DFT results

DFT-r2SCAN run on cubic strontium ferrate(IV), +1% biaxial strain in the (001) plane finished: volume per atom = 11.4 A^3/atom
HSE12s run on AuPd2PtZn (space group Cmcm) finished: volume per atom = 15.1 A^3/atom
MACE-MPA-0 (machine-learned potential) run on Cu7Mn (space group I4/mmm) finished: volume per atom = 12.4 A^3/atom
HSE06+D3 run on Br4C4S3 (space group P-1), -0.75% biaxial strain in the (010) plane finished: volume per atom = 24.8 A^3/atom
r2SCAN+D3(BJ) run on Hf3SSeTe4 (space group P3m1), -1.6% biaxial strain in the (0001) plane finished: volume per atom = 27.7 A^3/atom
HSE06+D3 run on carbon bisulfide (CS2) (space group P4_2/mnm) finished: volume per atom = 31.0 A^3/atom
rev-vdW-DF2 run on Al3B5N5Sb3 (space group P3m1) finished: volume per atom = 12.2 A^3/atom
MEAM (force field) run on Pd3V2 (space group I4/mmm), +1.5% uniaxial strain along [110] finished: volume per atom = 14.5 A^3/atom
DFT-PBEsol run on post-perovskite magnesium metagermanate (space group Cmcm), at 8 GPa finished: volume per atom = 8.8 A^3/atom [experiment: MgGeO3 (C2/c) at ambient pressure: volume = 10.88 Å³/atom (293 K, diffraction)]
SCAN run on NO2PbTa (space group P4/mmm) finished: volume per atom = 13.2 A^3/atom
DFT-HSE06 run on Nb8Ti (space group I4/mmm) finished: volume per atom = 17.7 A^3/atom
MACE-MPA-0 (machine-learned potential) run on Ta4Ga3Al (space group Pmm2), +1% uniaxial strain along [001] finished: volume per atom = 16.4 A^3/atom
TM run on Si (space group Ia-3) finished: volume per atom = 17.7 A^3/atom [experiment: volume = 18.26 Å³/atom (diffraction)]
PET-OMAD-S+D3(BJ) (machine-learned potential) run on willemite-type zinc orthogermanate, -3% uniaxial strain along [0001] finished: volume per atom = 13.0 A^3/atom [experiment: unstrained Zn2GeO4 (R-3): volume = 13.41 Å³/atom (diffraction)]
rev-vdW-DF2 run on CuSb2Se6 (space group C2/m) finished: volume per atom = 25.1 A^3/atom
SCAN+rVV10 run on bismuth oxytelluride (Bi2O2Te) (space group I4/mmm) finished: volume per atom = 20.1 A^3/atom
DFT-HSE06 run on CdHgMg2Se4 (space group P3m1) finished: volume per atom = 27.8 A^3/atom
DFT-r2SCAN run on ZrPd2NiSi4 (space group Pm) finished: volume per atom = 14.9 A^3/atom
PET-OMat-S+D3(BJ) (machine-learned potential) run on Ba2Na4Sn2SeS5Te2 (space group Cm) finished: volume per atom = 27.1 A^3/atom
DFT-r2SCAN run on CaCu2MgSb2 (space group P-3m1) finished: volume per atom = 21.1 A^3/atom
rVV10 run on S2Se2SnW (space group C2/m) finished: volume per atom = 24.0 A^3/atom
DFT-PBEsol run on Rh2SnU2 (space group P4/mbm), +4.5% biaxial strain in the (001) plane finished: volume per atom = 20.4 A^3/atom
DFT-HSE06 run on Be4Hg2SeTe5 (space group P3m1) finished: volume per atom = 25.4 A^3/atom
DFT-HSE06 run on Be5Cd3S4Se4 (space group P3m1), at 8 GPa finished: volume per atom = 17.7 A^3/atom